DFT results

At the WC level, anatase HfO2 (space group I41/amd) shows a V/N of 14 A^3/atom. Experiment gives HfO2 (P21/c) a volume of 11.53 Å³/atom (diffraction). At the SCAN level, LiAgTaNbO6 (space group R3) (on the lattice of NaLiTaNbO6) (remark: doubtful) shows an orientationally averaged effective hole mass (harmonic average) of 1.939 mₑ. According to AM05, AlInScN3 (space group P3m1, trigonal) ([1-100]–[0001] shear strain: +1.8%) has a CBM effective mass of 0.46 mₑ. At the LDA level, HfSi2N4 (space group Pm) shows a theoretical smallest direct gap of 2.480 eV. According to WC, wurtzite Si0.5Ge0.5 has a ΔHf of 0.0 eV/atom. According to PBE, SnFe3Zr3Si5 (space group Immm, orthorhombic) has a V/N of 15 A^3/atom. At the HSEsol level, Li3VO4 (space group Pmn21) shows a theoretical band gap of 5.6 eV. When it is measured, the optical gap is 3.87 eV (single crystal, UV-visible transmission edge). At the PET-MAD-S 1.6 (machine-learned potential) level, Ag2Mg (space group Immm, orthorhombic) ([001] axis strained uniaxially by -1.5%) shows a strain energy per atom of 0.599 meV/atom and a uniaxial normal stress (compression negative) of -0.793 GPa. At the WC level, fcc platinum shows a D(E) averaged from about 0.2 eV below to about 0.2 eV above EF of 1.820 states/eV per atom and an average electron speed at the Fermi level of 4.232 10⁵ m/s. At the PBE level, GeSi2 (space group I-4m2, tetragonal) (+2% axial strain along [001] at fixed cross-section) (remark: without LO-TO splitting) shows a highest-frequency Γ mode without LO–TO splitting of 460 cm^-1. At the LDA level, Hg2PbSSe2 (space group P-3m1, trigonal) shows a D(E) averaged from about 0.2 eV below to about 0.2 eV above EF of 0.180 states/eV per atom. According to GW (G0W0 from PBE), ordered In0.5Al0.5P (space group P3m1, trigonal) (-2% (11-20) biaxial strain) has a theoretical band gap of 1.8 eV. Measurements on In0.5Al0.5P (alloy, F-43m) find a smallest direct gap of 2.61 eV (film, 6e+17 carriers per cm³, p-type cladding layer in laser structure, photoreflectance). According to PBE, Al3CuCo2W2 (space group Pmmm, orthorhombic) has a maximum distance from W to its first-shell neighbors of 2.752 Å. According to rev-vdW-DF2, WSeTe (space group P3m1, trigonal) (-3.6% (0001) biaxial strain) has a lattice parameter along the a axis of 3.295 Å, a cell length c of 27.86 Å, a crystal density of 9.900 g/cm3, a mean NN distance of 2.605 Å, a minimum first-shell distance around W of 2.530 Å and a maximum distance from W to its first-shell neighbors of 2.710 Å. According to LDA, Ca4SbBiO (space group I4mm) has a min. optical phonon freq. at Γ (imag. as negative) of 70.67 cm^-1. According to PBE, Ga2InPAs2 (space group P3m1, trigonal) has a lattice parameter along the a axis of 4.108 Å, a cell length c of 10.12 Å, a crystal density of 4.883 g/cm3, a mean NN distance of 2.496 Å, a minimum first-shell distance around In of 2.577 Å and a maximum distance from In to its first-shell neighbors of 2.594 Å. At the PBEsol level, Cu2CoSnS4 (copper cobalt tin sulphide) (space group Fmm2, orthorhombic) shows a V/N of 19 A^3/atom. Measurements on Cu2CoSnS4 (I-42m) find a volume of 19.63 Å³/atom (diffraction). According to PBE+D3(BJ), PtVS2Se2 (space group P-3m1, trigonal) has a D(E) averaged from about 0.2 eV below to about 0.2 eV above EF of 0.504 states/eV per atom, a spin polarization near the Fermi level of 72.79 % and a largest local magnetic moment (spin contribution) of 1.363 Bohr magnetons. At the PBE+D3 level, A-type lutetium sesquioxide (-1.5% (0001) biaxial strain) shows a V/N of 13 A^3/atom. Experiment gives unstrained Lu2O3 (I213) a volume of 14.02 Å³/atom (diffraction). At the rSCAN level, GaGe (space group F-43m, cubic) shows a V/N of 23 A^3/atom. At the rev-vdW-DF2 level, HgRuP2 (space group R3m) (at 6 GPa) shows a D(E) averaged from about 0.2 eV below to about 0.2 eV above EF of 0.748 states/eV per atom and an average electron speed at the Fermi level of 3.969 10⁵ m/s. According to PW91, TmYAg2 (space group Fm-3m) (-0.75% biaxial strain in the (111) plane) has a magnetic moment of 0.3 μ_B/atom. At the PBEsol level, ordered Hf0.5Zr0.5O2 (space group P2_1/c, monoclinic) shows a static dielectric constant κ of 31. In experiments on Hf0.5Zr0.5O2 (alloy, mixed orthorhombic/tetragonal), the static permittivity is 36 (298 K, 10 nm ALD film, oxygen-rich (10 s ozone dose), 1 kHz, zero bias, small-signal capacitance). At the SevenNet-l3i5 (machine-learned potential) level, Rh2Ru3 (space group C2/m, monoclinic) shows a ΔHf of 0.0 eV/atom.